Simulation summary

Within r2SCAN+U+rVV10, Fe2PtBr8 (C2/m, No. 12) is found to have a magnetic moment of 0.00 μ_B/atom.
Ca2YInSe4 (Cmmm, No. 65) was studied in r2SCAN+rVV10, where its density ρ equals 4.61 g/cm3, its formation energy with respect to competing phases equals 48 meV atom⁻¹ and its crystal binding energy relative to isolated atoms equals 4.67 eV atom⁻¹.
Ra2BaPoO6 (R-3, No. 148) was studied in HSE, where its E_form equals -2.00 eV atom⁻¹.
TiPt8 (I4/mmm, No. 139) was studied in GGA-PBE, where its modulus of rigidity (G) equals 87 GPa and its Young's modulus of elasticity equals 233 GPa.
Within r²SCAN, TaOsBe (P-62m, No. 189) is found to have an E_form of -0.18 eV atom⁻¹.
Within HSE, Cu2Zn2Ga3P5 (I-4m2) is found to have a calculated min. direct gap of 0.97 eV.
Mn(OH)3·H2O (Pc, No. 7) was studied in r²SCAN, where its magnetic moment equals 0.00 μ_B/atom.
NpOsPt (Cm, No. 8) was studied in GGA-PBE, where its maximum local magnetic moment equals 3.67 Bohr magnetons and its energy gain of the FM state over the most stable alternative spin configuration equals 14 meV per magnetic atom.
Within r²SCAN, YVGe (P4/nmm, No. 129) is found to have a maximum local magnetic moment of 0.21 Bohr magnetons, a magnetization of 0.13 T, an absolute DOS spin polarization at E_F of 39 % and an energy gain of the FM state over the most stable alternative spin configuration of 5 meV per magnetic atom.
LiNbO3-type manganese metatitanate was studied in GGA-PBEsol, where its magnetic moment equals 0.00 μ_B/atom.
MgMo2O4 (Fd-3m, No. 227) was studied in r2SCAN+U, where its magnetic moment equals 0.00 μ_B/atom.
Within HSE, CsAu2I3 (Cmcm, No. 63) is found to have a calculated min. direct gap of 2.56 eV.
B-phase vanadium(IV) oxide was studied in r²SCAN, where its volume per atom equals 11.3 A^3/atom. As measured, it has a volume of 11.42 Å³/atom (diffraction).
Bi2O3 (bismuth sesquioxide) (Pccn, No. 56) was studied in GGA-PBE, where its magnetic moment equals 0.00 μ_B/atom.
AgMnRuBr6 (P312, No. 149) was studied in r2SCAN+U+rVV10, where its density ρ equals 5.13 g/cm3 and its total DOS at the Fermi energy equals 0.12 per eV per atom.
Within r2SCAN+rVV10, Mn2PtGa2 (R-3m, No. 166) is found to have a density ρ of 10.21 g/cm3, a formation energy with respect to competing phases of 128 meV atom⁻¹, a crystal binding energy relative to isolated atoms of 4.19 eV atom⁻¹ and a total DOS at the Fermi energy of 0.33 per eV per atom.
BeCoO2 (P41212, No. 92) was studied in r2SCAN+U, where its current spin polarization along the optimal direction equals 0.0 %, its maximum altermagnetic splitting ΔE_max equals 0.00 eV, its avg. altermagnetic splitting ΔE_avg equals 0.000 eV and its altermagnetic (AM) stabilisation energy ΔE = min(E_non-AM) − min(E_AM) equals 0.0 meV per magnetic atom.
LiNbN2 (I41md, No. 109) was studied in r2SCAN+rVV10, where its magnetic moment equals 0.00 μ_B/atom.
CoMnF4 (Pm) was studied in r2SCAN+U, where its magnetic moment equals 0.11 μ_B/atom.
LaPt3Be2 (P6/mmm, No. 191) was studied in r²SCAN, where its volume per atom equals 15.6 A^3/atom.
Within GGA-PBEsol, γ′-TiCo3 (remark: the magnetic order is undecided) is found to have a maximum local magnetic moment of 0.25 Bohr magnetons, a magnetization of 0.17 T, an absolute DOS spin polarization at E_F of 33 % and an energy gain of the FM state over the most stable alternative spin configuration of 1 meV per magnetic atom.
LiBeAs (R3m, No. 160) was studied in r²SCAN, where its density ρ equals 3.69 g/cm3, its formation energy with respect to competing phases equals 42 meV atom⁻¹ and its crystal binding energy relative to isolated atoms equals 3.29 eV atom⁻¹. Experimentally, LiBeAs (ZrSiS type, P4/nmm) has a density of 3.41 g/cm³ (single crystal).
(C4H8O2)(Br2) (C2/m, No. 12) was studied in r2SCAN+D4, where its volume per atom equals 10.9 A^3/atom.
Within HSE, Lu4O4TeSe (P2/m) is found to have a calculated min. direct gap of 1.96 eV.